First-principles data

With MACE-MPA-0 (machine-learned potential), we obtain for orthorhombic Pb2TiHfO6 (Amm2) (remark: without LO-TO splitting) a highest-frequency Γ mode without LO–TO splitting of 761 cm⁻¹.
Calculations on orthorhombic Co3NiSi8 (Cmmm) (-1% biaxial strain in the (010) plane) with PET-OMAD-S (machine-learned potential) yield a strain energy per atom of 2.160 meV atom⁻¹ and a mean in-plane stress σ∥ (positive = tensile) of -2.662 GPa.
Calculations on monoclinic In4AlGa3P6As2 (Pm) with GFN1-xTB (tight binding) yield a mean atomic volume of 24 Å3/atom.
With vdW-DF-cx, we obtain for trigonal CdGa2PbO6 (P-3m1) a DOS near EF (about ±0.2 eV) of 0.280 states/eV per atom.
Calculations on rutile GeO2 (P42/mnm) (+2% biaxial strain in the (100) plane) with DFT-r2SCAN yield a mean atomic volume of 10 Å3/atom. In the lab, unstrained GeO2 (P42/mnm) shows a volume of 9.23 Å³/atom (diffraction).
With DFT (LDA), we obtain for tetragonal YVAs2 (P4/mmm) (-3% biaxial strain in the (001) plane) a DOS near EF (about ±0.4 eV) of 0.728 states/eV per atom and a maximum spin magnetic moment on a single atom of 2.140 Bohr magnetons.
With SevenNet-0 (machine-learned potential), we obtain for CeRu2Si2 (I4/mmm) (-1.5% biaxial strain in the (001) plane, other dimensions held) (remark: without LO-TO splitting) a highest-frequency Γ mode without LO–TO splitting of 362 cm⁻¹.
Calculations on rhombohedral Sc2BiFeO6 (R3) (+4.5% biaxial strain in the (11-20) plane) with DFT-PBEsol yield a maximum spin magnetic moment on a single atom of 3.918 Bohr magnetons, a strain energy per atom of 28.16 meV atom⁻¹ and a mean in-plane stress σ∥ (positive = tensile) of 7.891 GPa.
With DFT-r2SCAN, we obtain for orthorhombic BaHfSn2O7 (Imma) a mean atomic volume of 13 Å3/atom.
Calculations on cubic PdNiSi (F-43m) with DFT (LDA) yield a calculated density of 7.800 g/cm^3, a ⟨dNN⟩ of 2.373 Å, a lattice parameter a of 5.479 Å and an average nearest-neighbor distance at the 4-coordinate Pd site of 2.373 Å.
Calculations on monoclinic MoCrGe2S2 (P2/m) (+3% biaxial strain in the (001) plane) with PET-OMat-S (machine-learned potential) yield a mean atomic volume of 18 Å3/atom.
With DFT-PBE, we obtain for orthorhombic NbMoAs2 (Pmm2) (+1% biaxial strain in the (010) plane) a calculated band gap Eg of 0.0 eV.